DFT results

r2SCAN gives SnNiCu (P4/nmm, No. 129) a lattice constant a of 3.849 Å, a lattice constant c of 6.074 Å, a density of 8.894 g/cm³ and a mean distance to the nearest neighbour of 2.558 Å. r2SCAN predicts that Ga₂Mg₃O₆ (R3m, No. 160) ((0001) plane strained biaxially by -2.4%) has a lattice constant a of 3.138 Å, a lattice constant c of 41.40 Å, a density of 4.349 g/cm³, a mean distance to the nearest neighbour of 1.925 Å, a shortest distance from Mg to its first shell of neighbours of 1.921 Å and a longest distance from Mg to its first shell of neighbours of 1.971 Å. r2SCAN gives rock-salt RbI (Fm3̄m, No. 225) a lattice constant a of 7.404 Å, a density of 3.476 g/cm³, a mean distance to the nearest neighbour of 3.702 Å and a mean distance from I to its 6 nearest neighbours of 3.702 Å. Measurements on RbI (Fm-3m) find a = 7.342 Å (NaCl structure, 300 K) and a density of 3.55 g/cm³ (NaCl type). r2SCAN predicts that PbAuNaSe₂ (P2/c, No. 13) has a lattice constant a of 7.325 Å, a lattice constant b of 4.898 Å, a lattice constant c of 7.859 Å, a density of 7.028 g/cm³, a mean distance to the nearest neighbour of 2.642 Å and a β of the conventional cell of 101.3 °. r2SCAN gives AlTi (P6̄m2, No. 187) a lattice constant a of 2.870 Å, a lattice constant c of 4.627 Å, a density of 3.766 g/cm³ and a mean distance to the nearest neighbour of 2.846 Å. When AlTi (P4/mmm) is measured, the density is 3.91 g/cm³. r2SCAN+D3(BJ) gives Au₂BrI (P4̄2₁m, No. 113) (at p = 2 GPa) a lattice constant a of 4.140 Å, a lattice constant c of 12.87 Å, a density of 9.046 g/cm³, a mean distance to the nearest neighbour of 2.517 Å, a shortest distance from Au to its first shell of neighbours of 2.485 Å and a longest distance from Au to its first shell of neighbours of 2.612 Å. r2SCAN predicts that AlGa₂N₃ (Cmc2₁, No. 36) has a lattice constant a of 9.469 Å, a lattice constant b of 5.464 Å, a lattice constant c of 5.123 Å, a density of 5.223 g/cm³ and a mean distance to the nearest neighbour of 1.905 Å. r2SCAN+rVV10 predicts that r-BN (R3m) (+1.5% biaxial strain in the (0001) plane) has a lattice constant a of 2.540 Å, a lattice constant c of 9.689 Å, a density of 2.285 g/cm³, a mean distance to the nearest neighbour of 1.466 Å, a shortest distance from B to its first shell of neighbours of 1.466 Å and a longest distance from B to its first shell of neighbours of 1.466 Å. Measurements on unstrained BN (r-BN, R3m) find a density of 2.29 g/cm³. Measurements on unstrained BN (rhombohedral, R3m) find a = 2.504, c = 10.01 Å (hexagonal axes). r2SCAN gives antiperovskite Mn4N (Pm-3m) (at 3 GPa) a lattice constant a of 3.950 Å, a density of 6.298 g/cm³, a mean distance to the nearest neighbour of 2.139 Å, a shortest distance from Mn to its first shell of neighbours of 1.975 Å, a longest distance from Mn to its first shell of neighbours of 2.793 Å and a change in volume of -2.519 %. As measured, Mn4N (Pm-3m) at ambient pressure has a density of 6.789 g/cm³ (X-ray density). As measured, Mn4N (ε, cubic perovskite type, Pm-3m) at ambient pressure has a = 3.872 Å (293 K, X-ray diffraction). r2SCAN predicts that SnCdCu₂SeTe₃ (Cm, No. 8) (uniaxial strain ε = -3% along [010]) has a lattice constant a of 8.699 Å, a lattice constant b of 8.449 Å, a lattice constant c of 7.534 Å, a density of 5.992 g/cm³, a mean distance to the nearest neighbour of 2.534 Å and a shortest distance from Se to its first shell of neighbours of 2.418 Å. r2SCAN gives ZrBi₂SrO₆ (R3, No. 146) a lattice constant a of 6.034 Å, a lattice constant c of 15.10 Å, a density of 7.250 g/cm³, a mean distance to the nearest neighbour of 2.180 Å, a shortest distance from O to its first shell of neighbours of 2.055 Å and a longest distance from O to its first shell of neighbours of 2.437 Å. r2SCAN predicts that Ga3AlP3As (Cm) has a lattice constant a of 12.93 Å, a lattice constant b of 3.897 Å, a lattice constant c of 6.750 Å, a density of 4.008 g/cm³, a mean distance to the nearest neighbour of 2.371 Å and a β of the conventional cell of 100.0 °. r2SCAN predicts that Mg₂PN₃ (Cmc2₁, No. 36) ((100) plane strained biaxially by +1%) has a lattice constant a of 9.649 Å, a lattice constant b of 5.702 Å, a lattice constant c of 4.739 Å, a density of 3.098 g/cm³, a mean distance to the nearest neighbour of 1.778 Å and a shortest distance from N to its first shell of neighbours of 1.616 Å. Experiment gives Mg2PN3 (Cmc21) a = 9.759, b = 5.635, c = 4.743 Å (diffraction, on the paper's own axes). HSE06 gives BaGeAs2O8 (C2/m) (-1% biaxial strain in the (001) plane) a lattice constant a of 8.101 Å, a lattice constant b of 5.263 Å, a lattice constant c of 7.885 Å, a density of 4.834 g/cm³ and a strain normal to the (001) plane of 0.532 %. PBEsol predicts that Ga₂Ir₂La (I4/mmm, No. 139) has a lattice constant a of 4.260 Å, a lattice constant c of 10.11 Å, a density of 11.99 g/cm³ and a mean distance to the nearest neighbour of 2.629 Å. r2SCAN predicts that tetragonal CuSrO₂ ((001) plane strained biaxially by +0.8%) has a lattice constant a of 3.937 Å, a lattice constant c of 3.435 Å, a density of 5.713 g/cm³, a mean distance to the nearest neighbour of 2.129 Å, a shortest distance from Sr to its first shell of neighbours of 2.612 Å and a longest distance from Sr to its first shell of neighbours of 2.612 Å. Experiment gives unstrained CuSrO2 (Cmcm) a density of 5.32 g/cm³ (single crystal, X-ray density). Experiment gives unstrained CuSrO2 (tetragonal, P4/mmm) a = 3.93, c = 3.43 Å. r2SCAN predicts that InRh₂Fe (P4/mmm, No. 123) (at p = 6 GPa) has a lattice constant a of 3.060 Å, a lattice constant c of 6.195 Å, a density of 10.78 g/cm³, a mean distance to the nearest neighbour of 2.625 Å, a shortest distance from In to its first shell of neighbours of 2.740 Å and a longest distance from In to its first shell of neighbours of 3.098 Å. r2SCAN predicts that Mg2SiO4 (Fd-3m) has a lattice constant a of 8.052 Å, a density of 3.580 g/cm³, a mean distance to the nearest neighbour of 1.778 Å and a mean distance from Si to its 4 nearest neighbours of 1.665 Å. In experiments on Mg2SiO4 (Fd-3m), a = 8.065 Å (γ, spinel type (ringwoodite), single crystal) and the density is 3.563 g/cm³ (ringwoodite, anhydrous). HSE06+D3 gives CaAgSeI (R-3m) a lattice constant a of 4.373 Å, a lattice constant c of 42.87 Å, a density of 4.965 g/cm³ and a mean distance to the nearest neighbour of 2.887 Å. r2SCAN predicts that TiZn₆O₈ (Fm3̄m, No. 225) (uniaxial strain ε = -0.75% along [111]) has a lattice constant a of 8.516 Å, a density of 6.110 g/cm³, a mean distance to the nearest neighbour of 2.050 Å, a shortest distance from Ti to its first shell of neighbours of 1.964 Å, a longest distance from Ti to its first shell of neighbours of 1.964 Å and a mean transverse strain of 0.227 %. HSE06 predicts that AlGa₃N₄ (Cm, No. 8) has a lattice constant a of 11.27 Å, a lattice constant b of 3.133 Å, a lattice constant c of 5.422 Å, a density of 5.135 g/cm³, a mean distance to the nearest neighbour of 1.736 Å and a β of the conventional cell of 99.15 °. r2SCAN gives NiCo₄ (Immm, No. 71) a lattice constant a of 2.469 Å, a lattice constant b of 3.504 Å, a lattice constant c of 12.39 Å, a density of 9.126 g/cm³, a mean distance to the nearest neighbour of 2.467 Å and a shortest distance from Ni to its first shell of neighbours of 2.469 Å. rVV10 gives F (P21/c) (remark: doubtful) a lattice constant a of 3.650 Å and a lattice constant b of 3.152 Å. PBEsol gives RuV₂ (C2/m, No. 12) a lattice constant a of 4.167 Å, a lattice constant b of 4.171 Å, a lattice constant c of 4.935 Å, a density of 8.664 g/cm³, a mean distance to the nearest neighbour of 2.547 Å and a mean distance from V to its 8 nearest neighbours of 2.556 Å. r2SCAN predicts that Li₂NaBrI₂ (I4/mmm, No. 139) (at p = 4 GPa) has a lattice constant a of 4.040 Å, a lattice constant c of 17.34 Å, a density of 4.348 g/cm³, a mean distance to the nearest neighbour of 2.787 Å, a shortest distance from I to its first shell of neighbours of 2.867 Å and a longest distance from I to its first shell of neighbours of 3.007 Å. HSE06 gives Sn6SiO8 (F-43m) a lattice constant a of 10.38 Å, a density of 5.159 g/cm³, a mean distance to the nearest neighbour of 1.935 Å, a shortest distance from Si to its first shell of neighbours of 1.650 Å and a longest distance from Si to its first shell of neighbours of 1.650 Å. r2SCAN+D3(BJ) gives Sn₃TeSe₈ (R3̄m, No. 166) a lattice constant a of 7.702 Å, a lattice constant c of 18.88 Å, a density of 5.729 g/cm³, a mean distance to the nearest neighbour of 2.723 Å, a shortest distance from Sn to its first shell of neighbours of 2.715 Å and a longest distance from Sn to its first shell of neighbours of 2.718 Å. r2SCAN gives In₄GaAs₃P₂ (R3m, No. 160) a lattice constant a of 4.199 Å, a lattice constant c of 51.61 Å, a density of 5.157 g/cm³, a mean distance to the nearest neighbour of 2.547 Å, a shortest distance from Ga to its first shell of neighbours of 2.451 Å and a longest distance from Ga to its first shell of neighbours of 2.517 Å. HSE06 predicts that Na3As-type Li₃P has a lattice constant a of 4.205 Å, a lattice constant c of 7.517 Å, a density of 1.494 g/cm³, a mean distance to the nearest neighbour of 2.457 Å and a mean distance from P to its 11 nearest neighbours of 2.607 Å. In the lab, it shows a = 4.26, c = 7.58 Å (Na3As type) and a density of 1.43 g/cm³ (Na3As type, 298 K). HSE06 predicts that SnCsFBr₂ (P2₁/m, No. 11) (at p = 1.5 GPa) has a lattice constant a of 8.426 Å, a lattice constant b of 4.356 Å, a lattice constant c of 8.573 Å, a density of 4.762 g/cm³, a mean distance to the nearest neighbour of 2.611 Å and a shortest distance from Br to its first shell of neighbours of 2.971 Å. r2SCAN predicts that HgCdTe₂ (I4̄2d, No. 122) has a lattice constant a of 6.562 Å, a lattice constant c of 13.14 Å, a density of 6.669 g/cm³ and a mean distance to the nearest neighbour of 2.841 Å. HSE06 gives TaKAs₂ (I4̄2d, No. 122) ((001) plane strained biaxially by -0.8%) a lattice constant a of 7.065 Å, a lattice constant c of 10.91 Å, a density of 4.513 g/cm³, a mean distance to the nearest neighbour of 2.676 Å, a shortest distance from K to its first shell of neighbours of 3.385 Å and a longest distance from K to its first shell of neighbours of 3.385 Å.